Formula, Symmetry, Case, Functional, Result, measured
zinc-blende SiGe, -, -, GGA-PBEsol, volume per atom 21.5 Å³/atom, -
HfMo2N3, C2/m, +2.4% biaxial strain in the (010) plane, GGA-PBE, electronic density of states near the Fermi level (within about 0.4 eV) 0.374 states/eV per atom, -
trigonal selenium, -, -, PET-OMAD-S+D3(BJ) (machine-learned potential), volume per atom 22.4 Å³/atom, volume 27.10 Å³/atom (diffraction)
Ti2SiGe, Pmmm, +3% shear strain between [010] and [001], PET-MAD-S 1.6 (machine-learned potential), total energy per atom referenced to zero strain 0.211 meV per atom; τ 0.111 GPa, -